Simulation summary

1. TiIrGe (Pnma): DFT (r2SCAN) lattice constant a 6.294 Å, lattice constant b 3.943 Å, lattice constant c 7.363 Å, density 11.37 g/cm³, mean distance to the nearest neighbour 2.525 Å, shortest distance between two atoms 2.435 Å; vs expt.: a = 6.267, b = 3.944, c = 7.362 Å (polycrystal, 295 K, powder XRD, on the paper's own axes)
2. CaZnO2 (Pnma), (001) surface, 16.0 Å film: HISS (remark: doubtful: it includes the strain energy of another functional's geometry) surface energy 1.23 J/m2
3. Mo2Co3Si4(0 1 0) surface (Imm2), 11.6 Å thick layer: DFT (PBEsol) work function 4.67 eV
4. In3GaAl2Te6 (Cm): PBEsol+D3(BJ) calculated band gap 1.11 eV